tetragonal Mn<sub>4</sub>Os<sub>2</sub>TlTe<sub>2</sub> (space group I4/mmm) was studied in r²SCAN, where its largest site-resolved magnetic moment equals 3.55 Bohr magnetons, its J<sub>s</sub> equals 0.00 T, its absolute DOS spin polarization at E<sub>F</sub> equals 0.0 % and its magnetic energy difference ΔE = E<sub>other</sub> − E<sub>FM</sub> (lowest-energy other order) equals -225.2 meV per magnetic atom.
NaMgFeAs2 (space group P3m1) was studied in r²SCAN, where its largest site-resolved magnetic moment equals 3.44 Bohr magnetons, its J<sub>s</sub> equals 0.00 T and its magnetic energy difference ΔE = E<sub>other</sub> − E<sub>FM</sub> (lowest-energy other order) equals -323 meV per magnetic atom.
Within r2SCAN+rVV10, cubic perovskite strontium manganese trioxide is found to have a largest site-resolved magnetic moment of 2.37 Bohr magnetons, a J<sub>s</sub> of 0.00 T and a magnetic energy difference ΔE = E<sub>other</sub> − E<sub>FM</sub> (lowest-energy other order) of -112 meV per magnetic atom. Measurements on it find an ordered moment of 2.6 μB (cubic perovskite, for Mn).
hexagonal Pr<sub>2</sub>CBr (space group P6<sub>3</sub>/mmc) was studied in r²SCAN (remark: 4f moments left out), where its largest site-resolved magnetic moment equals 0.03 Bohr magnetons, its J<sub>s</sub> equals 0.02 T and its absolute DOS spin polarization at E<sub>F</sub> equals 10 %. Experiment gives Pr2CBr (P63/mmc) an ordered moment of 1.52 μB (powder, for Pr, 2 K, saturation magnetisation per Pr atom).
FeSi-type manganese silicide was studied in r²SCAN, where its largest site-resolved magnetic moment equals 2.19 Bohr magnetons, its J<sub>s</sub> equals 1.00 T, its absolute DOS spin polarization at E<sub>F</sub> equals 67 % and its magnetic energy difference ΔE = E<sub>other</sub> − E<sub>FM</sub> (lowest-energy other order) equals 59 meV per magnetic atom. Experimentally, MnSi (P213) has an ordered moment of 0.4 μB (B20, for Mn, approximate, low-temperature helical phase) and a saturation magnetisation of 0.205 T (B20, bulk).
Within r²SCAN, KCuCoS2 (space group I-4m2) (remark: the magnetic order is undecided) is found to have a largest site-resolved magnetic moment of 2.16 Bohr magnetons and a J<sub>s</sub> of 0.00 T.
Within r2SCAN+U, tetragonal KMnCl<sub>2</sub> (space group P4/mmm) is found to have a largest site-resolved magnetic moment of 4.59 Bohr magnetons, a J<sub>s</sub> of 0.00 T and a magnetic energy difference ΔE = E<sub>other</sub> − E<sub>FM</sub> (lowest-energy other order) of -67 meV per magnetic atom.
Zn2NiCo2Se5 (space group P-4m2) was studied in r²SCAN, where its largest site-resolved magnetic moment equals 2.27 Bohr magnetons, its J<sub>s</sub> equals 0.00 T and its absolute DOS spin polarization at E<sub>F</sub> equals 0.0 %.
Within r²SCAN, tetragonal KMn<sub>4</sub>Ru<sub>2</sub>Te<sub>2</sub> (space group I4/mmm) is found to have a largest site-resolved magnetic moment of 3.68 Bohr magnetons, a J<sub>s</sub> of 0.00 T, an absolute DOS spin polarization at E<sub>F</sub> of 0.0 % and a magnetic energy difference ΔE = E<sub>other</sub> − E<sub>FM</sub> (lowest-energy other order) of -248 meV per magnetic atom.
Within r²SCAN, Mn4Ru2TlTe2 (space group P4/mmm) is found to have a largest site-resolved magnetic moment of 3.69 Bohr magnetons, a J<sub>s</sub> of 0.00 T, an absolute DOS spin polarization at E<sub>F</sub> of 0.0 % and a magnetic energy difference ΔE = E<sub>other</sub> − E<sub>FM</sub> (lowest-energy other order) of -202.8 meV per magnetic atom.
Within r²SCAN, tetragonal Mn<sub>2</sub>CoGe<sub>2</sub> (space group I4/mmm) is found to have a largest site-resolved magnetic moment of 3.33 Bohr magnetons, a J<sub>s</sub> of 0.00 T, an absolute DOS spin polarization at E<sub>F</sub> of 0.0 % and a magnetic energy difference ΔE = E<sub>other</sub> − E<sub>FM</sub> (lowest-energy other order) of -69.7 meV per magnetic atom.
MnNiAs (space group P42/mmc) was studied in r²SCAN (remark: the magnetic order is undecided), where its largest site-resolved magnetic moment equals 3.79 Bohr magnetons, its J<sub>s</sub> equals 1.02 T, its absolute DOS spin polarization at E<sub>F</sub> equals 35 % and its magnetic energy difference ΔE = E<sub>other</sub> − E<sub>FM</sub> (lowest-energy other order) equals 0.8 meV per magnetic atom.
FeSn2 (space group I4/mcm) was studied in PBE, where its largest site-resolved magnetic moment equals 1.93 Bohr magnetons, its J<sub>s</sub> equals 0.00 T, its absolute DOS spin polarization at E<sub>F</sub> equals 0.0 % and its magnetic energy difference ΔE = E<sub>other</sub> − E<sub>FM</sub> (lowest-energy other order) equals -41 meV per magnetic atom. In the lab, it shows an ordered moment of 1.7 μB (for Fe, 5 K, magnetic structure in MAGNDATA).
RaFe2As2 (space group I4/mmm) was studied in r²SCAN, where its largest site-resolved magnetic moment equals 2.94 Bohr magnetons, its J<sub>s</sub> equals 0.00 T, its absolute DOS spin polarization at E<sub>F</sub> equals 0.0 % and its magnetic energy difference ΔE = E<sub>other</sub> − E<sub>FM</sub> (lowest-energy other order) equals -301 meV per magnetic atom.
orthorhombic Cr<sub>3</sub>O<sub>2</sub> (space group Cccm) was studied in r²SCAN, where its largest site-resolved magnetic moment equals 2.89 Bohr magnetons, its J<sub>s</sub> equals 0.00 T, its absolute DOS spin polarization at E<sub>F</sub> equals 0.0 % and its magnetic energy difference ΔE = E<sub>other</sub> − E<sub>FM</sub> (lowest-energy other order) equals -261 meV per magnetic atom.
tetragonal Mn<sub>4</sub>AsCl<sub>5</sub> (space group I4<sub>1</sub>/amd) was studied in r2SCAN+U, where its largest site-resolved magnetic moment equals 4.48 Bohr magnetons, its J<sub>s</sub> equals 0.00 T and its magnetic energy difference ΔE = E<sub>other</sub> − E<sub>FM</sub> (lowest-energy other order) equals -34 meV per magnetic atom.
cubic Cs<sub>2</sub>MnCl<sub>6</sub> (space group Fm-3m) was studied in r2SCAN+U+rVV10, where its largest site-resolved magnetic moment equals 3.17 Bohr magnetons, its J<sub>s</sub> equals 0.00 T and its magnetic energy difference ΔE = E<sub>other</sub> − E<sub>FM</sub> (lowest-energy other order) equals -2 meV per magnetic atom.
Within r²SCAN, tetragonal CsFe<sub>2</sub>PTe (space group I4mm) is found to have a largest site-resolved magnetic moment of 2.91 Bohr magnetons, a J<sub>s</sub> of 0.00 T and a magnetic energy difference ΔE = E<sub>other</sub> − E<sub>FM</sub> (lowest-energy other order) of -273.4 meV per magnetic atom.
tetragonal Mn<sub>4</sub>Ru<sub>2</sub>PbTe<sub>2</sub> (space group I4/mmm) was studied in r²SCAN, where its largest site-resolved magnetic moment equals 3.70 Bohr magnetons, its J<sub>s</sub> equals 0.00 T, its absolute DOS spin polarization at E<sub>F</sub> equals 0.0 % and its magnetic energy difference ΔE = E<sub>other</sub> − E<sub>FM</sub> (lowest-energy other order) equals -219.2 meV per magnetic atom.
Within r²SCAN, cubic TiCo<sub>3</sub> (space group Fm-3m) is found to have a largest site-resolved magnetic moment of 2.05 Bohr magnetons, a J<sub>s</sub> of 1.10 T, an absolute DOS spin polarization at E<sub>F</sub> of 42 % and a magnetic energy difference ΔE = E<sub>other</sub> − E<sub>FM</sub> (lowest-energy other order) of 58 meV per magnetic atom.
Within r²SCAN, MnRh (space group Pm-3m) (remark: the magnetic order is undecided) is found to have a largest site-resolved magnetic moment of 3.89 Bohr magnetons, a J<sub>s</sub> of 0.00 T, an absolute DOS spin polarization at E<sub>F</sub> of 0.0 % and a magnetic energy difference ΔE = E<sub>other</sub> − E<sub>FM</sub> (lowest-energy other order) of -1 meV per magnetic atom. In the lab, MnRh (tetragonal CuAu (L1_0) type, P4/mmm) shows an ordered moment of 2.3 μB (for Mn, 77 K, neutron diffraction).
Within PBE, tetragonal MnFe<sub>6</sub>PtN<sub>2</sub> (space group P4/mmm) is found to have a largest site-resolved magnetic moment of 2.95 Bohr magnetons, a J<sub>s</sub> of 1.91 T, an absolute DOS spin polarization at E<sub>F</sub> of 20 % and a magnetic energy difference ΔE = E<sub>other</sub> − E<sub>FM</sub> (lowest-energy other order) of 4 meV per magnetic atom.
tetragonal dicobalt boride (space group I4/mcm) was studied in r²SCAN, where its largest site-resolved magnetic moment equals 1.43 Bohr magnetons, its absolute DOS spin polarization at E<sub>F</sub> equals 47 % and its magnetic energy difference ΔE = E<sub>other</sub> − E<sub>FM</sub> (lowest-energy other order) equals 46 meV per magnetic atom. Experimentally, Co2B (I4/mcm) has an ordered moment of 0.81 μB (single crystal, for Co, magnetometry).